cubic Ba2InReO6 in Fm-3m, No. 225 was studied in DFT-LDA (remark: doubtful: it includes the strain energy of another functional's geometry), where its formation enthalpy equals -2.48 eV per atom.
rhombohedral ScAlO3 (scandium aluminate) in R3m, No. 160 (+2% strain applied along the [11-20] axis) was studied in DFT (PBEsol) (remark: doubtful), where its electron effective mass equals 1.58 m0.
cubic Sr2PbZrO6 in Fm-3m, No. 225 was studied in WC, where its calculated band gap equals 2.64 eV.
Within rev-vdW-DF2, monoclinic PtReS4 in P2/m, No. 10 is found to have a cell volume per atom of 18.0 Å^3/atom.
Within rev-vdW-DF2, orthorhombic BaZrTe6 in Amm2, No. 38 ((001) biaxial strain, ε_∥ = +1.5%, ε_⊥ = 0) (remark: doubtful) is found to have an electronic density of states near the Fermi level (within about 0.2 eV) of 0.390 states/eV per atom.
orthorhombic Ni3Ir in Pmm2, No. 25 was studied in DFT (r2SCAN), where its magnetization M equals 0.66 μB/atom.
monoclinic ordered In0.75Al0.25N in Cm, No. 8 (biaxially strained by +0.75% in the (001) plane) was studied in GFN1-xTB (tight binding), where its strain energy per atom equals 0.701 meV/atom and its mean in-plane normal stress in the tension-positive convention equals 0.899 GPa.
Within DFT (PBEsol), spinel MgLu2S4 (biaxially strained by +3.6% in the (001) plane) is found to have a cell volume per atom of 23.3 Å^3/atom. Experiment gives unstrained MgLu2S4 (Fd-3m) a volume of 23.44 Å³/atom (diffraction).
cubic Ag3Pt in Pm-3m, No. 221 was studied in revPBE, where its average Fermi velocity equals 8.600 10⁵ m/s.
Within DFT (PBEsol), ZrPdTe2S2 in P2/m (on the lattice of PtPdTe2S2) is found to have a calculated band gap of 0.00 eV.
Within mBJ, YLuO3 in P3m1 (-2% biaxial strain in the (11-20) plane) is found to have a calculated band gap of 5.94 eV.
Within B3LYP+D3(BJ), orthorhombic HfGeTi2O8 in Pmm2, No. 25 is found to have a calculated lowest direct bandgap of 4.361 eV.
InAlPSb in Pm was studied in HSE06@PBE, where its calculated band gap equals 0.83 eV.
orthorhombic PdAuSn8 in C222, No. 21 was studied in DFT (PBEsol), where its frequency of the lowest Γ-point optical mode (negative values denote imaginary frequencies) equals 37.90 cm^-1.
Within hybrid DFT (HSE06), orthorhombic TiGeSi2O8 in Immm, No. 71 is found to have a calculated band gap of 3.43 eV.
orthorhombic ordered Mg0.5Cd0.5Se0.25Te0.75 in Fmm2, No. 42 (biaxially strained by +0.8% in the (001) plane) was studied in HSE06@PBE, where its calculated lowest direct bandgap equals 2.165 eV.